Mg3CdS4 (I-42m) by HSEsol -> volume 23 Å³ per atom
KNaWO4 (I-4, #82) by HSE06 -> volume 20 Å³ per atom
rutile-type MnF2 by HSE06+D3 -> volume 13 Å³ per atom; vs observed: volume = 13.11 Å³/atom (diffraction)
FeOCl·H2O (P21) by r2SCAN+rVV10 -> volume 13 Å³ per atom
LiYZr7O16 (F-43m) by HSE06 -> volume 11 Å³ per atom
RhSbSe2S (Pnma, #62) by r²SCAN -> volume 22 Å³ per atom
Fr2TlBr5 (P4/mmm) by r²SCAN -> volume 44 Å³ per atom
TaNb2MoS2 (P4mm) by r2SCAN+rVV10 -> volume 17 Å³ per atom
MgVO2 (P-3m1, #164) by r2SCAN+rVV10 -> volume 10 Å³ per atom
CrAs2O7 (P1, #1) by r²SCAN -> volume 12 Å³ per atom
CH4O2Se (P-1, #2) by revPBE+D3 -> volume 10 Å³ per atom
B33 HfNi (Cmcm) by r²SCAN -> volume 16 Å³ per atom
Lu2PtAl3 (P63/mmc, #194) by r²SCAN -> volume 18 Å³ per atom
Lu5Au2Te2 (Cmce, #64) by r2SCAN+rVV10 -> volume 25 Å³ per atom; vs observed: volume = 25.13 Å³/atom (293 K, diffraction)
Ti3W2C3N2 (I4/mmm) by r²SCAN -> volume 10 Å³ per atom
PbCl2 (Pca21, #29) by r2SCAN+rVV10 -> volume 28 Å³ per atom; vs observed: PbCl2 (Pnma): volume = 25.91 Å³/atom (diffraction)
Li5V3O8 (F222, #22) by r2SCAN+rVV10 -> volume 8 Å³ per atom
Mg2GaB2 (R-3m, #166) by r²SCAN -> volume 13 Å³ per atom
SrRh3Ge2 (Imma, #74) by r²SCAN -> volume 18 Å³ per atom
K2WS4 (Pnma, #62) by HSEsol -> volume 28 Å³ per atom
GdYH3 (Fd-3m) by r²SCAN -> volume 14 Å³ per atom
Cu5In4S9 (C2) by PBE -> volume 21 Å³ per atom
Be2MoN3 (P63/mmc, #194) by r²SCAN -> volume 9 Å³ per atom
LiRh2Al (Fm-3m, #225) by r²SCAN -> volume 13 Å³ per atom